Within mTASK, TaSe2 (Cm, #8) is found to have a computed Eg of 0.00 eV. Experiment gives TaSe2 (phase not stated) a band gap of 0 eV (a metal, no gap).
Within DFT (LDA), K2TlBr3(001) (Immm, #71) (t_film = 13.9 Å) is found to have an IP of 5.25 eV.
Within SevenNet-0 (machine-learned potential), TaTi2O6 (P-31m) is found to have a bulk modulus of 225 GPa.
Within optPBE-vdW, Hf replacing Ti (Hf_Ti) (site 1 of 3) in Ti5Pt5Ge2Si3 (Imm2, #44) (substituted fraction x = 1/10) is found to have a computed largest Eg near the Fermi energy of 0.945 eV and a computed HOMO-LUMO gap of 0.945 eV.
Within DD-r2SCANH, SrP2 (P21/c) is found to have a computed largest Eg near the Fermi energy of 1.612 eV and a computed HOMO-LUMO gap of 1.612 eV. In experiments on it, the band gap is 1.3 eV (UV-vis spectroscopy).
Within SCAN+rVV10, Si replacing In (Si_In) in CsCl-type RhIn (12.5% Si doping) is found to have a density of states within about 0.4 eV of the Fermi energy of 0.554 states/eV per atom.
Ca2MgCoRh (C2/c, #15) was studied in MACE-MPA-0 (machine-learned potential), where its bulk modulus equals 45 GPa.
Within PET-OMat-S (machine-learned potential), Pt replacing Pd (Pt_Pd) (4-fold site) in BaPd2P2 (Cmme, #67) (substituted fraction x = 1/12) is found to have a substitution energy of -0.09 eV.
Within DFT (r2SCAN), Pd substituting for Ni in Mg3NiO4 (Pm-3m) (1 in 8) is found to have a total magnetic moment per cell of 0.000 μB and a largest local magnetic moment (spin contribution) of 1.574 μB.
Within r2SCAN+SOC, Zr replacing Ta (Zr_Ta) in TaW4Mo (P21/m, #11) (substituted fraction x = 1/4) is found to have a density of states within about 0.4 eV of the Fermi energy of 0.397 states/eV per atom.
Within PET-OMAD-S (machine-learned potential), RhAu2Zn5 (Fmmm) is found to have a cell volume per atom of 14.3 Å3/atom.
Within DFT (PBEsol), a film, in (110) orientation, of Y2ZnIn (thickness: approx. 10 Å) is found to have a cell length a of 5.072 Å, a b of 7.343 Å, a mean distance to the closest neighbouring atom of 3.074 Å and a vertical distance between the top and bottom atoms of 7.699 Å.
Within PET-OMat-S (machine-learned potential), RhAl2(10-10) (P-62m, #189) (t_film = 18.4 Å) is found to have an E_surf of 1.53 J/m2.
The (11-20) surface of NaLiCuF6 (P312) (10.1 Å film) was studied in r2SCAN+D3(BJ)-ATM (remark: doubtful: it includes the strain energy of another functional's geometry), where its E_surf equals 0.58 J/m2.
Within DFT (PBEsol), neutral antisite Al on the Ru sublattice (Al_Ru) in TiRuNiAl (F-43m, #216) (32-atom cell, μi = μi(pure element)) is found to have an E_form of 1.33 eV.
Within r2SCAN+SOC, Sb replacing Nb (Sb_Nb) in NbAu2 (P6/mmm, #191) (16.7% Sb doping) is found to have a density of states within about 0.4 eV of the Fermi energy of 0.446 states/eV per atom.
Cd3S2Se(010) (Cc, #9) (t_film = 10.9 Å) was studied in PET-MAD-S 1.6 (machine-learned potential), where its E_surf equals 0.38 J/m2.
Within hybrid DFT (HSE06), BaAl2S4 (I422, #97) is found to have a cell volume per atom of 25.8 Å3/atom.
A neutral Ag-on-Na antisite in NaAg2PS4 (I-42m) (32-atom cell) was studied in DFT (r2SCAN), where its mean outward displacement of first-shell atoms from the defect site equals -0.078 Å and its maximum atomic displacement in the host lattice equals 0.102 Å.
Within DFT (r2SCAN), a neutral N vacancy (V_N) in Ti5Al2C2N (R-3m, #166) (40-atom supercell) is found to have a density of states within about 0.4 eV of the Fermi energy of 0.435 states/eV per atom.
A film, in (001) orientation, of La3Ga2Ge4 (roughly 8 angstroms thick, using the ordered phase's crystallographic axes, outermost gallium atoms replaced by tin) was studied in HISS+SOC, where its density of states within about 0.2 eV of the Fermi energy equals 0.281 states/eV per atom.
Within DFT (PBEsol), HfRh3Ge2(10-10) (P63/mmc, #194) (t_film = 7.3 Å) is found to have an E_surf of 2.08 J/m2.
Within DFT (PBEsol), the (110) surface of Ca2Ru3O8 (C2/m) (5.0 Å film) is found to have a density of states within about 0.2 eV of the Fermi energy of 0.582 states/eV per atom, a spin polarization near the Fermi level of -32.92 % and a largest local magnetic moment (spin contribution) of 0.570 μB.
Cd replacing Hg (Cd_Hg) (site 1 of 3) in Hg3Zn4Te7 (P1, #1) (substituted fraction x = 1/6) was studied in DFT (r2SCAN), where its substitution energy equals -0.74 eV.
Sb substituting for Ge (9-fold site) in Pd3Ni4Ge4 (Imm2) (1 in 12) was studied in r2SCAN+SOC, where its density of states within about 0.4 eV of the Fermi energy equals 0.412 states/eV per atom.
P replacing As (P_As) (3-fold site) in Ca2AuZn2As3 (P63/mmc, #194) (substituted fraction x = 1/18) was studied in DFT (PBEsol), where its substitution energy equals -0.30 eV.
Within DFT (PBEsol), TaW4Mo5(101) (P4/mmm, #123) (t_film = 12.4 Å) (remark: doubtful) is found to have a density of states within about 0.2 eV of the Fermi energy of 0.698 states/eV per atom.
MnPt7Si2 (I4/mmm) was studied in DFT (PBEsol) (remark: not the ground state), where its formation energy from the elements equals -0.58 eV per atom.
CsC2N5(001) (C2/c, #15) (t_film = 9.0 Å) was studied in DFT (PBEsol), where its CBM depth below vacuum equals 2.25 eV.
U2Ru2Sn(100) (P4/mbm, #127) (t_film = 3.7 Å) was studied in DFT (r2SCAN), where its electron work function equals 3.06 eV.
A neutral Nb-on-Ta antisite (site 2 of 4) in Ta5Nb2MoC8 (C2/m) (32-atom cell) was studied in hybrid DFT (HSE06), where its density of states within about 0.4 eV of the Fermi energy equals 0.259 states/eV per atom.
Zn2SiO4 (I-42m) was studied in hybrid DFT (HSE06), where its formation energy from the elements equals -2.18 eV per atom. Experimentally, Zn2SiO4 (willemite, R-3) has a formation enthalpy of -379.8 kcal/mol (298 K).